TaAlN2 [P6_3/mmc], elements: metals by r2SCAN -> energy of the cheapest swap of two unlike atoms 3.97 eV
As4S5 [P21/m] by DD-RSH-CAM with spin-orbit coupling -> calculated excess of the least direct gap over the band gap by DD-RSH-CAM 0.27 eV
GaInZnO4 [R3m] by r2SCAN -> electron mass in the lightest direction 0.23 mₑ, electron mass in the heaviest direction 0.24 mₑ, electrons' distance to the next band at their edge 3.19 eV, electrons' least distance to the next band, among the states near their edge 3.01 eV, distance from the electrons' edge to the other spin's 0.00 eV, hole mass in the lightest direction 1.56 mₑ [experimental value: GaInZnO4 (R-3m): electron mass 0.2 m_e (Seebeck coefficient against carrier density)]
Zn3MgO4 [Cm] by DD-r2SCANH with spin-orbit coupling -> calculated band gap 4.24 eV [experimental value: Mg0.25Zn0.75O (alloy, wurtzite, P63mc): band gap 3.8 eV (film, 300 K, optical absorption)]
Ti2Ge3 [Immm] by r2SCAN -> bulk modulus 119 GPa
CoSn2 [C2/m] by r2SCAN -> net moment 0.22 μB per atom
Ni4Y7SbF32 [Cm] by r2SCAN+U -> energy of formation -3.67 eV per atom
GaTl2Ho5 [I4/mcm] by r2SCAN (remark: 4f levels left out) -> calculated band gap 0.00 eV
LiBiTe2 [R-3m], temperature: 300, doping: 20 by a constant relaxation time in r2SCAN with spin-orbit coupling -> Seebeck coefficient with 10²⁰ electrons per cm³ at 300 K from the bands alone -70 μV/K, Seebeck coefficient with 10²⁰ holes per cm³ at 300 K from the bands alone 165 μV/K
Nb [Pm-3n], (321) surface by r2SCAN -> work function 3.70 eV [experimental value: Nb (Im-3m): work function 4.02 eV (one particular crystal face)]
Ag2SiP2 [I-42d] by r2SCAN -> volume 18.4 Å³ per atom
(001)-oriented In5CoY surface [P4/mmm] by r2SCAN (remark: on the YIn side of (001), with the saddle 0.10 eV below the gas) -> barrier to splitting gaseous H2O in r2SCAN 0.00 eV
LaZnSbO [P4/nmm] by r2SCAN+rVV10 -> bulk modulus 69 GPa
Ca3SrO4 [Pm-3m] by r2SCAN with spin-orbit coupling -> split-off energy of the valence edge in r2SCAN 0.104 eV, spin splitting at the valence edge in r2SCAN 0.000 meV, linear coefficient of the valence edge's spin splitting in r2SCAN 0.00 eV Å, share of Rashba's pattern in the valence edge's spins in r2SCAN 0.00 %, split-off energy of the conduction edge in r2SCAN 0.004 eV
LiAuGa [P-6m2] by r2SCAN -> shear modulus 23 GPa, Young's modulus 63 GPa
CaZrN2 [I41/amd] by HSE06 -> calculated band gap 0.94 eV